CuInP2Se6 (P-31c): theory against experiment

### Lattice constant a
| source | value | notes |
|---|---|---|
| PBE+D3(BJ) | 6.356 Å | calculated |
| expt. | 6.39 Å | - |
| expt. | 6.402 Å | powder, X-ray diffraction |
| expt. | 6.402 Å | diffraction |
| expt. | 6.395 Å | trigonal |

### Lattice constant c
| source | value | notes |
|---|---|---|
| PBE+D3(BJ) | 12.97 Å | calculated |
| expt. | 13.358 Å | diffraction |
| expt. | 13.34 Å | trigonal |
| expt. | 13.35 Å | powder, X-ray diffraction |